First-principles data

According to r²SCAN+U, Sr2CuNiO4 (Amm2, #38) has an atomic volume of 14.4 Å³ per atom.
At the r²SCAN+U level, Cu2HgO2 (C2/m, #12) shows an atomic volume of 14.7 Å³ per atom.
When Rb2LiGaF6 (R-3m) is measured, the volume is 14.17 Å³/atom (diffraction). According to DFT-r2SCAN, Rb2LiGaF6 (Fm-3m) has an atomic volume of 13.6 Å³ per atom.
At the r²SCAN+rVV10 level, TlHg3Cd3SnAs3Se12 (R3) shows an atomic volume of 29.0 Å³ per atom.
At the r²SCAN+U level, Cu2Pd3O5 (Cccm, #66) shows an atomic volume of 11.8 Å³ per atom.
At the r²SCAN+U level, AgCuCo2O4 (R-3m) shows an atomic volume of 10.4 Å³ per atom.
Experiment gives CaB2O4 (Pbcn) a volume of 10.98 Å³/atom (diffraction). According to DFT-HSE06, CaB2O4-I has an atomic volume of 11.2 Å³ per atom.
According to DFT-HSE06, MgBe2S3 (Cc, #9) has an atomic volume of 16.8 Å³ per atom.
Experimentally, LiAg2Ge (Fm-3m) has a volume of 15.82 Å³/atom (diffraction). According to DFT-PBEsol, LiAg2Ge (Fm-3m, #225) has an atomic volume of 15.6 Å³ per atom.
At the DFT-r2SCAN level, Zr4O5F (P-42m, #111) shows an atomic volume of 11.5 Å³ per atom.
According to HSEsol, ordered ReGa0.5Al0.5Si (P4mm, #99) has an atomic volume of 13.2 Å³ per atom.
At the DFT-r2SCAN level, Ni2ZnAl (Fm-3m, #225) shows an atomic volume of 11.7 Å³ per atom.
Measurements on AlWO4 (C2/m) find a volume of 9.78 Å³/atom (diffraction). At the r²SCAN+U+rVV10 level, AlWO4 (C2/m) shows an atomic volume of 9.9 Å³ per atom.
According to DFT-r2SCAN, ThPt15In2Sn2 (P4/mmm, #123) has an atomic volume of 16.8 Å³ per atom.
According to DFT-r2SCAN, WAl (P4/nmm, #129) has an atomic volume of 15.3 Å³ per atom.
At the DFT-r2SCAN level, Ca3Fe2O7 (Cmc2_1, #36) shows an atomic volume of 11.3 Å³ per atom.
According to optB86b-vdW, Li3ScTiV3Co5Ge5 (Cm) has an atomic volume of 12.8 Å³ per atom.
At the DFT-HSE06 level, ordered Hf0.5Ti0.5Nb2O4N2 (C2/m, #12) shows an atomic volume of 13.3 Å³ per atom.
At the r²SCAN+rVV10 level, CdIn2Sn (P4/mmm, #123) shows an atomic volume of 25.1 Å³ per atom.
According to r²SCANh, InSbO3 (Pnma, #62) has an atomic volume of 13.3 Å³ per atom.
According to r²SCAN+U, FeWO3N (P-1) has an atomic volume of 10.8 Å³ per atom.
At the DFT-r2SCAN level, Th2SiH2S (P-6m2, #187) shows an atomic volume of 18.3 Å³ per atom.
At the r²SCAN+rVV10 level, Ba4PbBi5 (C2/m) shows an atomic volume of 38.5 Å³ per atom.
At the DFT-r2SCAN level, Mg3Ga2SiO8 (P4_332, #212) shows an atomic volume of 9.7 Å³ per atom.
According to DFT-r2SCAN, Sr5Bi3O12 (P-1, #2) has an atomic volume of 15.4 Å³ per atom.
According to DFT-r2SCAN, ordered Ba0.375Sr0.125Ca0.5 (Im-3m, #229) has an atomic volume of 53.3 Å³ per atom.
At the DFT-r2SCAN level, Au3HfTa3O11 (R-3c, #167) shows an atomic volume of 12.5 Å³ per atom.
According to DFT-r2SCAN, TaBe3 (R-3m, #166) has an atomic volume of 10.4 Å³ per atom.
Experimentally, GaN (P63mc) has a volume of 11.52 Å³/atom (diffraction). According to DFT-r2SCAN, GaN (P4_2/mnm, #136) has an atomic volume of 11.9 Å³ per atom.
At the DFT-r2SCAN level, Co3GeSi5 (P3m1, #156) shows an atomic volume of 12.8 Å³ per atom.
According to DFT-r2SCAN, LaBi3Ge3Se3S9 (R3c, #161) has an atomic volume of 24.8 Å³ per atom.
At the DFT-r2SCAN level, Sr3FeVReO9 (P-3m1, #164) shows an atomic volume of 11.9 Å³ per atom.